SevenNet-0 (machine-learned potential) predicts that tetragonal Co1 Ni1 Si4 [#123] (+1.5% strain applied along the [100] axis) has a V/N of 13.1 Å3/atom.
DFT-LDA gives beta-Si3N4 [P63/m] a V/N of 10.3 Å3/atom. In the lab, Si3N4 (P63/m) shows a volume of 10.39 Å³/atom (200 K, diffraction).
MACE-MPA-0 (machine-learned potential) gives orthorhombic La1 Na1 O6 Zr2 [#38] a V/N of 14.6 Å3/atom.
GGA-PBE gives Ba2ZrTiO6 [Fm-3m] (at 5 GPa) a lowest zone-center optical phonon frequency (negative if imaginary) of 112.6 1/cm, a one-third of the trace of the high-frequency dielectric tensor of 5.611, an orientationally averaged refractive index in the long-wavelength limit of 2.369 and a n_e − n_o of 0.000.
GGA-PBE gives monoclinic Hf1 Ni1 Si4 Ti2 [#6] (-1% strain applied along the [001] axis) an electronic density of states near the Fermi level (within about 0.2 eV) of 0.492 states/eV per atom.
HSE06@PBE predicts that orthorhombic Ba1 O2 Sn1 [#28] has a computed band gap E_g of 2.61 eV.
TPSS predicts that ZrHf2TiSe8 [C222] has a computed band gap E_g of 0.00 eV.
r²SCAN gives monoclinic C1 Ge1 Li4 O6 [#5] (under 16 GPa) a V/N of 8.3 Å3/atom.
GGA-PBE gives a 2D form of Ge1 Pb1 Sn1 Te4 (biaxially strained in plane by -0.8%) an electronic density of states near the Fermi level (within about 0.2 eV) of 0.527 states/eV per atom.
PET-OMat-S (machine-learned potential) predicts that cotunnite (lead chloride) [#62] (+3.6% (010) biaxial strain, out-of-plane dimension fixed) has an energy difference ΔE with respect to the unstrained lattice of 5.307 meV atom⁻¹ and a mean in-plane normal stress in the tension-positive convention of 0.708 GPa.
LDA+U gives Pb2ScTaO6 [Amm2] a harmonic average of the effective mass of holes over crystal directions of 0.533 m₀.
GW (G0W0@PBE) gives rhombohedral C2 Pb1 Si1 [#160] a computed band gap E_g of 1.00 eV.
GGA-PBE predicts that tetragonal C1 Hf2 N1 [#123] (ε_biax = +3% in the (100) plane) has a computed band gap E_g of 0.00 eV.
GGA-PBE predicts that monoclinic Co1 Ge5 Pt5 [#11] has a magnetization M of 0.00 μ_B/atom.
WC gives tetragonal Mg2 Nb1 O6 Sc1 [#123] (remark: doubtful: it includes the strain energy of another functional's geometry) a ΔE_f of -2.51 eV per atom.
GGA-PBEsol predicts that rhombohedral H1 K1 O6 P2 [#155] has a V/N of 8.0 Å3/atom.
GGA-PBEsol predicts that orthorhombic Cd1 Si1 Te4 Zn1 [#39] has a harmonic average of the effective mass of holes over crystal directions of 0.305 m₀ and an energy relative to the I-4 ordering of 1.496 meV atom⁻¹.
GGA-PBEsol gives tetragonal La2 Ni1 O6 Zr1 [#123] a ΔE_f of -2.83 eV per atom.
r²SCAN gives tetragonal aluminum niobate [#115] a computed minimum direct energy gap of 2.619 eV.
DFT-LDA predicts that cubic SrTiO3 [Pm-3m] has a Hill-averaged shear modulus G_H of 128.8 GPa, a modulus of elasticity (Hill average) of 318.4 GPa, an elastic stiffness coefficient c11 of 386.3 GPa, an elastic stiffness coefficient c12 of 108.1 GPa and an elastic stiffness coefficient c44 of 122.4 GPa. Measurements on it find a shear modulus of 116.78 GPa (perovskite, cubic, 298 K, Hill average of single-crystal constants, ultrasonic pulse), a Young's modulus of 285 GPa, a C11 of 315.6 GPa (cubic, single crystal, 298 K), a C12 of 102.5 GPa (cubic, single crystal) and a C44 of 123.5 GPa (cubic perovskite, single crystal, 295 K).
GGA-PBEsol predicts that NbNiSi [F-43m] (remark: without LO-TO splitting) has a highest-frequency Γ mode without LO–TO splitting of 305 1/cm.
GGA-PBEsol predicts that Li2TaNbO6 [R-3] (-2.4% biaxial strain in the (0001) plane) has a cell length a of 5.042 Å, a unit-cell edge length c of 13.97 Å, a volumetric mass density of 6.214 g/cc, a ⟨d_NN⟩ of 1.944 Å, a min. Nb–1NN distance of 1.970 Å and a longest center-to-vertex distance in the Nb coordination polyhedron of 1.970 Å.
PET-OMat-S+D3(BJ) (machine-learned potential) predicts that Mo4Te3S5 [Cm] (-0.5% biaxial strain in the (100) plane) has a V/N of 19.8 Å3/atom.
GGA-PBEsol predicts that zinc-blende ZnSe [F-43m] (+1.2% uniaxial strain along [110]) has a CBM effective mass of 0.09 m₀. As measured, unstrained ZnSe (F-43m) has an electron mass of 0.17 m_e.
GGA-PBEsol gives monoclinic Al2 Ga2 O8 Sn1 [#12] a cell length a of 11.88 Å, a lattice constant b of 3.039 Å, a unit-cell edge length c of 9.513 Å, a volumetric mass density of 5.102 g/cc, a ⟨d_NN⟩ of 1.871 Å and a conventional unit-cell parameter β of 123.4 deg.
PBE+U gives orthorhombic Fe1 Mg2 Mo2 O8 [#64] a magnetization M of 0.15 μ_B/atom.
GGA-PBE predicts that orthorhombic F8 Mg3 Pb1 [#65] (remark: doubtful) has a CBM effective mass of 1.11 m₀.
GW (G0W0@PBEsol) predicts that trigonal Mo1 Se1 Te3 W1 [#156] (ε_biax = -1% in the (0001) plane) has a computed minimum direct energy gap of 1.161 eV.
PW91 gives tetragonal Cu2 Ni1 Zn1 [#123] an electronic density of states near the Fermi level (within about 0.2 eV) of 0.289 states/eV per atom and an average v_F of 6.246 10⁵ m/s.
GGA-PBE predicts that rock-salt AgF [Fm-3m] has a cell length a of 5.014 Å, a volumetric mass density of 6.683 g/cc and a ⟨d_NN⟩ of 2.507 Å. Experiment gives it a = 4.92 Å (rocksalt, 298 K) and a density of 7.076 g/cm³ (rock salt (B1)).
GGA-PBE predicts that ScMn5Sn2C2 [I4/mmm] (-0.75% biaxial strain in the (110) plane) (remark: doubtful) has an electronic density of states near the Fermi level (within about 0.2 eV) of 0.778 states/eV per atom.
DFT-LDA predicts that a 2D form of Bi1 Ge1 Sb1 Se4 (biaxially strained in plane by -1.2%) (remark: doubtful) has a CBM depth below vacuum of 5.55 eV.